Tl$_{2}$CO$_{3}$·H$_{2}$O in P1; r²SCAN; heat of formation: -1.13 eV atom⁻¹
GaAgSeS in Pna2$_{1}$; PBE; calculated E$_{gap}$: 0.71 eV [expt.: GaAgSeS (alloy, I-42d): band gap 2.33 eV (nanostructure, UV-vis absorption edge extrapolation)]